| Compound | Space group | Case | measured | Method | Remark | Result |
|---|---|---|---|---|---|---|
| Mo2Sb3 | C2/m | (100) facet, 11.8 Å thin film | - | PBEsol | - | density of states within about 0.2 eV of the Fermi level 0.545 states/eV per atom |
| CsCl-type NpAs | Pm-3m | - | NpAs (Fm-3m): ordered moment = 2.5 μB (for Np) | MS-PBEl | - | density of states within about 0.2 eV of the Fermi level 2.198 states/eV per atom; mean Fermi velocity 1.217 10⁵ m/s; spin polarisation near the Fermi level 95.79 %; largest spin moment on one atom 3.833 μB |
| ZrNb2N | P4/nmm | (100) surface, 9.8 Å film | - | HSE06 | - | density of states within about 0.2 eV of the Fermi level 0.546 states/eV per atom |
| FeCo3Ge | Cmcm | - | - | r2SCAN | - | density of states within about 0.2 eV of the Fermi level 0.531 states/eV per atom; spin polarisation near the Fermi level -37.08 %; largest spin moment on one atom 3.044 μB |
| Co3Ga2Al | P4/mmm | (110) facet, 8.0 Å thin film | - | r²SCAN+rVV10 | - | density of states within about 0.2 eV of the Fermi level 0.643 states/eV per atom |
| Pd4Ag3 | I4/mmm | - | - | r²SCAN+D3(BJ)-ATM | - | density of states within about 0.2 eV of the Fermi level 0.727 states/eV per atom |
| Ta2PtPd4 | C2/m | - | - | HSE06 | - | density of states within about 0.2 eV of the Fermi level 0.342 states/eV per atom |
| CeRuSn | C2/m | (001) facet, 19.2 Å thin film | - | LDA | doubtful: the average over energy may be far from the value at the Fermi level itself, and can even change the other way | density of states within about 0.2 eV of the Fermi level 1.197 states/eV per atom |
| Sc2Au4ZnGa | R-3m | (10-10) surface, 6.6 Å film | - | r²SCAN+SOC | - | density of states within about 0.2 eV of the Fermi level 0.502 states/eV per atom |
| Ba2PtCuZn6 | R-3m | (10-10) facet, 7.6 Å thin film | - | HSE06 | - | density of states within about 0.2 eV of the Fermi level 0.437 states/eV per atom |
| Pd3PtGe2 | C2/c | (001) facet, 7.6 Å thin film | - | HSE06 | - | density of states within about 0.2 eV of the Fermi level 0.294 states/eV per atom |
| BaFeRhAs2 | I-4m2 | - | - | HSE06 | - | density of states within about 0.2 eV of the Fermi level 0.322 states/eV per atom |